Calculated properties

Task: estimate the DFT (PBEsol) result for orthorhombic Al6Ni3PtRh2 in Pmm2 ((100)-plane biaxial strain: +4.5%).
Answer: lattice constant a 2.777 angstrom, lattice parameter b 6.102 angstrom, c lattice constant 9.449 angstrom, calculated density 7.662 g/cm3, average nearest-neighbor distance ⟨d_NN⟩ 2.569 angstrom and shortest center-to-vertex distance in the Rh coordination polyhedron 2.588 angstrom

Q: What does DFT-LDA give for In5GaN6 in P31m (+2% uniaxial strain along [1-100]) (remark: doubtful: the gap is so narrow that the bands may be crossed or inverted)?
A: The calculated bandgap is 0.0 eV.

In the lab, Na4OI2 (I4/mmm) shows a = 4.677, c = 16.02 Å (Guinier X-ray powder diffraction).
Q: What does DFT (PBEsol) give for Na4OI2 in I4/mmm?
A: The lattice constant a is 4.634 angstrom, the c lattice constant is 15.88 angstrom, the calculated density is 3.525 g/cm3 and the average nearest-neighbor distance ⟨d_NN⟩ is 2.560 angstrom.

Q: What does r2SCAN meta-GGA give for triclinic GeN4OSeSi3 in P1?
A: The CBM effective mass is 0.71 m_e.